{"compound": "Be4Se3S", "space_group": "P-43m, no. 215", "method": "GW (G0W0@PBE)", "calculated E_gap [eV]": 3.7}
{"compound": "Ru-Co-Al compound RuCoAl2", "space_group": "Fm-3m, no. 225", "system": "(110) face, slab thickness = 8.2 Å", "method": "PBEsol", "calculated E_gap [eV]": 0.0}
{"compound": "TiGeSi", "space_group": "P2/c", "system": "(001) surface, 6.5 Å film", "method": "r2SCAN", "calculated E_gap [eV]": 0.0}
{"compound": "WVS4", "system": "sheet", "method": "PBEsol", "calculated E_gap [eV]": 0.0}
{"compound": "wurtzite CdTe", "space_group": "P63mc", "system": "(11-20) surface, 13.8 Å film", "method": "HSE06@PBE", "calculated E_gap [eV]": 2.1, "experimental value": "CdTe (P63mc): band gap 1.47 eV (film, UV-Vis absorption)"}
{"compound": "MoWS3Te", "system": "ultrathin sheet", "method": "HSE06@PBE", "calculated E_gap [eV]": 2.1}
{"compound": "WMoTe4 (tungsten molybdenum telluride)", "space_group": "Pmn21, no. 31", "system": "ultrathin sheet, 1-layer slab", "method": "optB88-vdW", "calculated E_gap [eV]": 0.0}
{"compound": "YSc2N3 (yttrium scandium nitride)", "space_group": "I4/mmm, no. 139", "system": "(110) face, slab thickness = 6.9 Å", "method": "HSE06", "calculated E_gap [eV]": 1.1}
{"compound": "zinc blende aluminum monophosphide", "system": "(110) face, slab thickness = 9.7 Å", "method": "PBE", "calculated E_gap [eV]": 1.0, "experimental value": "bulk AlP (zincblende, F-43m): band gap 2.45 eV (298 K, indirect)"}
{"compound": "hexagonal indium mononitride", "method": "r2SCAN", "remark": "doubtful: the gap is so narrow that the bands may be crossed or inverted", "calculated E_gap [eV]": 0.1, "experimental value": "band gap 0.7 eV (wurtzite, 298 K, approximate)"}
{"compound": "B4N3P", "space_group": "Cm, no. 8", "system": "(010) face, slab thickness = 6.8 Å", "method": "HSE06@PBE", "calculated E_gap [eV]": 2.4}
{"compound": "CaCl2", "space_group": "Fm-3m", "system": "(111) surface, 7.6 Å film", "method": "PBEsol", "calculated E_gap [eV]": 5.2, "experimental value": "bulk CaCl2 (Pnnm): band gap 10.5 eV (single crystal, XPS and quantum yield)"}
{"compound": "InBiSe2Te", "space_group": "R3m, no. 160", "system": "ultrathin sheet, number of layers: 2", "method": "PBE+D3(BJ)", "calculated E_gap [eV]": 0.6}
{"compound": "magnesium monoxide", "space_group": "Fm-3m, no. 225", "system": "(110) face, slab thickness = 9.0 Å", "method": "PBEsol+D3(BJ)", "calculated E_gap [eV]": 2.1, "experimental value": "bulk MgO (rock-salt, Fm-3m): band gap 7.8 eV (approximate)"}
{"compound": "GaAlScLaO6", "space_group": "R3, no. 146", "method": "GW (G0W0@PBE)", "calculated E_gap [eV]": 6.8}
{"compound": "SnSi11", "space_group": "P1", "method": "HSE06@PBE", "calculated E_gap [eV]": 0.9}